Computed values

compound  space group  case  method  calculated smallest direct gap [eV]  expt.
cinnabar-type mercuric selenide  -  -  PBE+SOC  0.538  HgSe (F-43m): band gap = 0.0 eV (zero-gap material)
Hf2ZrTiO8  Pm, monoclinic  -  r2SCAN0  5.731  -
Mo2SSe3  P3m1, trigonal  (0001) in-plane biaxial strain of +1.5%, no out-of-plane cell relaxation  RPBE  1.032  -
CaMgF4  Pmn21, orthorhombic  -  PBE+D3  6.336  -
Sc3InGaN5  Cm, monoclinic  -  mBJ  2.298  -
monoclinic calcium acetylide-III  -  -  HSE06@PBE  4.160  -
zirconium(IV) sulfide (ZrS2)  P-3m1, trigonal  (0001) biaxial strain, ε = -2.25%  r2SCAN meta-GGA  1.723  -
CuAlCl2Br2  Cm  -  HSE06 hybrid DFT  3.176  CuAlCl2Br2 (alloy, P-42c): optical gap = 4.39 eV (diffuse reflectance onset)
InGa3O6  Cm, monoclinic  uniaxial strain ∥ [010]: +1.5%  HSE06@PBE  3.231  In0.5Ga1.5O3 (alloy, monoclinic beta-Ga2O3 type (dominant), C2/m): band gap = 4.55 eV (film)
wurtzite cuprous iodide  P63mc, hexagonal  uniaxial strain ∥ [0001]: +3%  GFN1-xTB (tight binding)  2.613  unstrained CuI (F-43m): band gap = 3.12 eV
AlGa2P3O12  C2  +2% uniaxial strain along [010]  HSE06@PBE  6.633  -
tetragonal hafnium dioxide  -  uniaxial strain ∥ [001]: -1%  HSE06@PBE  6.546  unstrained HfO2 (monoclinic, P21/c): smallest direct gap = 5.61 eV (powder, 300 K, diffuse reflectance)
Sc3InN4  R-3m  -  r2SCAN meta-GGA  2.057  -
chalcopyrite zinc tin antimonide  -  -  HSEsol  0.500  band gap = 0.4 eV (chalcopyrite)
Janus SnSSe  P3m1, trigonal  uniaxial strain ∥ [11-20]: +1.2%  HSE06 hybrid DFT  1.923  -
InScN2  P3m1, trigonal  with the lattice vectors of InAlN2  GW (G0W0 from PBE)  2.743  -
RbNaTiF6  F-43m  -  r2SCANh  6.388  -
antifluorite lithium sulphide  -  -  GW (G0W0 from PBE)  6.005  -
orthorhombic barium titanium oxide  -  (001) biaxial strain, ε = -0.8%  HSE06 hybrid DFT  3.818  unstrained BaTiO3 (tetragonal, P4mm): smallest direct gap = 3.13 eV (single crystal, 298 K, from k^2 extrapolation, optical absorption edge)
CdSn3O4  P4mm, tetragonal  with the lattice vectors of MgSn3O4  HSE06@PBE  1.664  -
Cd2AsI  P3m1, trigonal  -  PBEsol0  0.982  -
GaAl2InO6  R3, rhombohedral  +2.25% [1-100]/[0001] shear strain  HSE06@PBE  5.110  -
barium tin oxide (BaSnO3)  Imma, orthorhombic  uniaxial strain ∥ [001]: +1.6%  HSE06@PBE  2.405  unstrained BaSnO3 (cubic perovskite, Pm-3m): smallest direct gap = 3.1 eV (single crystal, optical transmission)
bismuth scandate (BiScO3)  R3c, rhombohedral  (0001) in-plane biaxial strain of -1.5%, no out-of-plane cell relaxation  GW (G0W0 from PBEsol)  4.058  -